Q: What does r2SCAN meta-GGA give for Au3In2 (P-3m1)?
A: The hyperbolic bandwidth is 0.00 eV and the ⟨ε2^inter⟩ (800–2500 nm) is 41.

Task: estimate the r2SCAN meta-GGA result for Gd4PdGa12 (Im-3m).
Answer: net magnetization 0.00 μB/atom

Q: What does r2SCAN meta-GGA give for MgRh2 (Cm)?
A: The imaginary part of the dielectric constant due to interband transitions at 0.5 eV is 123, the imaginary part of the dielectric constant due to interband transitions at 0.75 eV is 77, the imaginary part of the dielectric constant due to interband transitions at 1 eV is 55, the imaginary part of the dielectric constant due to interband transitions at 1.25 eV is 42, the imaginary part of the dielectric constant due to interband transitions at 1.5 eV is 34 and the imaginary part of the dielectric constant due to interband transitions at 2 eV is 25.

Task: estimate the r2SCAN meta-GGA result for Ba1 Ca1 Mg10 (Pmmm, #47).
Answer: ωp 4.28 eV, vF,rms 5.80 ×10⁵ m/s, resistivity–mean free path product (ρλ) 17.3 ×10⁻¹⁶ Ω m², plasma frequency along the direction where it is lowest 3.82 eV, largest principal value of ωp 4.95 eV and ρλ product along the best axis 13.9 ×10⁻¹⁶ Ω m²

Task: estimate the r2SCAN meta-GGA result for S1 Sn3 Zr5 (P6_3/mcm, #193).
Answer: electric field gradient Vzz at Sn 13.2 ×10²¹ V/m², asymmetry parameter η of the Sn EFG tensor 0.72, electric field gradient Vzz at S -3.18 ×10²¹ V/m², asymmetry parameter η of the S EFG tensor 0.00, magnitude of the S quadrupole coupling constant 5.34 MHz and highest pure quadrupole resonance frequency of sulfur 2.67 MHz

Q: What does r2SCAN meta-GGA give for Ag7TaS6 (Pc)?
A: The hole effective mass along b is 0.66 m_e, the hole band mass in a direction inclined at 4° to [100] is 1.5 m_e and the valence-band hole effective mass at an angle of 4° to the reciprocal axis c* is 6.0 m_e.

Q: What does r2SCAN meta-GGA give for Ba1 Ca1 Cu1 Ge3 (Fmmm, #69)?
A: The imaginary part of the dielectric constant due to interband transitions at 3 eV is 11 and the imaginary part of the dielectric constant due to interband transitions at 5 eV is 7.2.

Experimentally, Al2 Si2 Sr1 (P-3m1) has a bulk modulus of 64 GPa (alpha, trigonal CaAl2Si2-type, powder, 300 K, high-pressure synchrotron XRPD).
Task: estimate the r2SCAN meta-GGA result for Al2 Si2 Sr1 (P-3m1, #164).
Answer: shear modulus G 44.8 GPa, Young's modulus 109 GPa, transverse contraction ratio 0.22, mass per unit volume 2.90 g cm⁻³, bulk modulus 63.3 GPa and universal anisotropy index A^U 0.35

Task: estimate the r2SCAN meta-GGA result for Al1 Co2 La1 (R-3m, #166).
Answer: maximum spin moment within an atomic sphere 1.68 Bohr magnetons

Task: estimate the r2SCAN meta-GGA result for NiPt2Zn (Cmmm).
Answer: imaginary part of the dielectric constant due to interband transitions at 3 eV 13 and imaginary part of the dielectric constant due to interband transitions at 5 eV 5.7

Q: What does r2SCAN meta-GGA give for Ag3Au (Pmmn)?
A: The number of 4d electrons per silver atom in filled states is 9.9, the occupied Ag 4d band center relative to the Fermi level is -4.68 eV, the number of 5d electrons per gold atom in filled states is 9.8 and the occupied Au 5d band center relative to the Fermi level is -4.31 eV.

Q: What does r2SCAN+rVV10 give for I3 O1 Y2 (C2/m, #12)?
A: The bulk modulus K is 19 GPa.

Task: estimate the r2SCAN meta-GGA result for Ga3 Mg5 (I4/mcm, #140).
Answer: nearest-neighbour Ga–Ga distance 2.52 Å and shortest Mg–Ga bond length 2.74 Å

Task: estimate the r2SCAN meta-GGA result for F6 Li1 Pd1 (R-3, #148).
Answer: shortest Pd–F bond length 1.88 Å and shortest Li–F bond length 2.00 Å

Q: What does r2SCAN meta-GGA give for Ga5Al3 (C2/m)?
A: The imaginary part of the dielectric constant due to interband transitions at 0.5 eV is 219, the imaginary part of the dielectric constant due to interband transitions at 0.75 eV is 100, the imaginary part of the dielectric constant due to interband transitions at 1 eV is 86, the imaginary part of the dielectric constant due to interband transitions at 1.25 eV is 42, the imaginary part of the dielectric constant due to interband transitions at 1.5 eV is 39 and the imaginary part of the dielectric constant due to interband transitions at 2 eV is 15.

Q: What does r2SCAN+rVV10 shifted to the HSE06 gap give for TlYP2Se6 (P21)?
A: The calculated absorption onset relative to the band gap is 0.34 eV, the optical absorption edge at 10 μm⁻¹ (direct transitions only) is 2.87 eV, the direct contribution to the absorption coefficient at 589 nm is 0.00 per μm and the photovoltaic efficiency limit of a 0.5 μm film from direct optical transitions is 11.9 %.